Calculated properties

| formula | symmetry | system | measured | functional | remark | result |
|---|---|---|---|---|---|---|
| GeSi3O8 | P-4 | B substituting for Si (site 1 of 2), 1 in 6 | - | DFT-PBEsol | - | theoretical widest gap near the Fermi level 4.427 eV; theoretical gap between filled and empty levels 0.260 eV |
| BiInSe3 | - | sheet, biaxial strain ε∥ = -0.8% | - | HSE06+D3(BJ)-ATM | - | theoretical widest gap near the Fermi level 1.754 eV; theoretical gap between filled and empty levels 1.754 eV |
| Mg3Zn5Te8 | Pmm2, orthorhombic | - | - | HSE06@PBE | - | theoretical widest gap near the Fermi level 2.365 eV; theoretical gap between filled and empty levels 2.365 eV |
| Ge4Se3S | - | Sb substitutional on S (Sb_S) in a sheet, 1 out of 4 | - | DFT-HSE06 | - | theoretical widest gap near the Fermi level 0.997 eV; net spin moment of the cell 1 μB; largest spin moment on one atom 0.128 μB |
| Cd5S4Se | Cm, monoclinic | In substitutional on Cd (In_Cd) (site 3 of 5), 1 out of 15 | - | WC | - | theoretical widest gap near the Fermi level 0.910 eV; theoretical gap between filled and empty levels 0.000 eV |
| BaSrF2Cl2 | Imma, orthorhombic | S substitutional on Cl (S_Cl) (9-fold site), 1 out of 8 | - | DFT-PBE | - | theoretical widest gap near the Fermi level 4.026 eV; theoretical gap between filled and empty levels 0.518 eV |
| MgAl2S2Se2 | R-3m, rhombohedral | I substitutional on Se (I_Se), -2.4% biaxial strain in the (0001) plane (indexed on the ordered cell), 25% I doping | - | PBE+D3(BJ) | - | theoretical widest gap near the Fermi level 1.168 eV; theoretical gap between filled and empty levels 0.000 eV |
| Al2TaNbO8 | Cm, monoclinic | Cd substitutional on Al (Cd_Al) (site 1 of 2), 1 out of 6 | - | HSE06+D3(BJ) | - | theoretical widest gap near the Fermi level 3.684 eV; theoretical gap between filled and empty levels 1.276 eV; net spin moment of the cell 1 μB; largest spin moment on one atom 0.435 μB |
| spinel Si3N4 | - | Ce substitutional on Si (Ce_Si) (4-fold site), 16.7% Ce doping | undoped Si3N4 (γ, spinel, Fd-3m): band gap 5.05 eV (direct) | DFT-HSE06 | - | theoretical widest gap near the Fermi level 3.025 eV; theoretical gap between filled and empty levels 3.025 eV |
| Cu2ZnSnS4 | I-4 | - | - | r2SCANh | doubtful | theoretical widest gap near the Fermi level 0.968 eV |
| In2Ga2AlP5 | Cm, monoclinic | - | - | DFT (LDA) | - | theoretical widest gap near the Fermi level 0.815 eV; theoretical gap between filled and empty levels 0.815 eV |
| inverse spinel Mg2SnO4 | Imma, orthorhombic | In substitutional on Sn (In_Sn), 1 out of 4 | - | HSE03 | - | theoretical widest gap near the Fermi level 3.218 eV; theoretical gap between filled and empty levels 0.334 eV; net spin moment of the cell 1 μB; largest spin moment on one atom 0.307 μB |
| Mg4S3Te | P3m1, trigonal | Sb substitutional on Te (Sb_Te), 1 out of 4 | - | DFT-PBEsol | doubtful: the moment doesn't fit the electron count, so bands are partly filled on this k-mesh | theoretical widest gap near the Fermi level 0.416 eV; theoretical gap between filled and empty levels 0.000 eV |
| Ga-jadeite (NaGaSi2O6) | - | - | - | DFT-PBE | - | theoretical widest gap near the Fermi level 4.153 eV; theoretical gap between filled and empty levels 4.153 eV |
| α-PbO2-type SnO2 | Pbcn | - | SnO2 (Pbcn): band gap 3.74 eV (film, optical transmission) | PBE0 | - | theoretical widest gap near the Fermi level 3.849 eV; theoretical gap between filled and empty levels 3.849 eV |
| MnBi2Te4 | - | Sn substitutional on Bi (Sn_Bi) in a sheet, 12.5% Sn doping | - | LAK | - | theoretical widest gap near the Fermi level 0.488 eV; theoretical gap between filled and empty levels 0.000 eV |
| Bi3SbSe2Te4 | Cm, monoclinic | - | - | DFT-r2SCAN | - | theoretical widest gap near the Fermi level 0.516 eV; theoretical gap between filled and empty levels 0.516 eV |
| AlSb | F-43m | Zn substituting for Al, 1 in 16 | undoped AlSb (F-43m): band gap 1.58 eV (indirect) | DFT-PBE | - | theoretical widest gap near the Fermi level 1.249 eV; theoretical gap between filled and empty levels 0.000 eV |
| Y2ScInN4 | P4mm | - | - | HSE03 | - | theoretical widest gap near the Fermi level 1.212 eV; theoretical gap between filled and empty levels 1.212 eV |
| ScAlO3 | R3c | Pb substituting for Al, 25% Pb | - | DFT-PBEsol | - | theoretical widest gap near the Fermi level 2.375 eV; theoretical gap between filled and empty levels 0.047 eV |
| Sb3AsSe3 | R3m, rhombohedral | neutral As vacancy (V_As), 28-atom simulation cell | - | DFT (LDA) | - | theoretical widest gap near the Fermi level 0.350 eV; theoretical gap between filled and empty levels 0.000 eV |
| Mg2TiGeO6 | R3 | neutral Ge-on-Mg antisite (site 1 of 2), 40-atom cell | - | optB86b-vdW | - | theoretical widest gap near the Fermi level 1.841 eV; theoretical gap between filled and empty levels 1.199 eV |
| CsRb3H4 | Pm-3m, cubic | - | - | PBE0@PBE | - | theoretical widest gap near the Fermi level 4.108 eV; theoretical gap between filled and empty levels 4.108 eV |
| GeBiSbTe4 | R3m | neutral Bi-on-Sb antisite, 28-atom cell | undoped GeBiSbTe4 (trigonal, R-3m): band gap 0.2 eV | DFT-PBE | - | theoretical widest gap near the Fermi level 0.324 eV; theoretical gap between filled and empty levels 0.324 eV |
| Mg3ZnO4 | Pm-3m, cubic | - | - | RPBE | - | theoretical widest gap near the Fermi level 2.582 eV; theoretical gap between filled and empty levels 2.582 eV |
| Hf3Si3N8 | R3, rhombohedral | Ga substitutional on Si (Ga_Si), 1 out of 6 | - | DFT-r2SCAN | - | theoretical widest gap near the Fermi level 2.706 eV; theoretical gap between filled and empty levels 0.000 eV |
| MgGeTi2O6 | R3 | - | - | DFT-HSE06 | - | theoretical widest gap near the Fermi level 2.754 eV; theoretical gap between filled and empty levels 2.754 eV |
| PtSiS | P213, cubic | neutral Pt vacancy (V_Pt), 24-atom simulation cell | - | r2SCANh | - | theoretical widest gap near the Fermi level 0.848 eV; theoretical gap between filled and empty levels 0.848 eV |
| SrCaW2O8 | I-4, tetragonal | - | - | DFT-HSE06 | - | theoretical widest gap near the Fermi level 5.671 eV; theoretical gap between filled and empty levels 5.671 eV |
| HfThSi2O8 | I-4m2, tetragonal | neutral interstitial O (O_i), 36-atom simulation cell | - | AM05 | - | theoretical widest gap near the Fermi level 4.180 eV; theoretical gap between filled and empty levels 4.180 eV |
| LaAlO3 | Imma, orthorhombic | Zr substitutional on La (Zr_La), 1 out of 8 | undoped LaAlO3 (perovskite): band gap 5.6 eV (d-state bandgap) | DFT-PBE | - | theoretical widest gap near the Fermi level 3.128 eV; theoretical gap between filled and empty levels 0.316 eV |
| CdZn5S4Se2 | P3m1 | neutral Se vacancy (next to 4 Zn), 36-atom cell | - | HSE06@PBE | - | theoretical widest gap near the Fermi level 1.870 eV; theoretical gap between filled and empty levels 1.870 eV |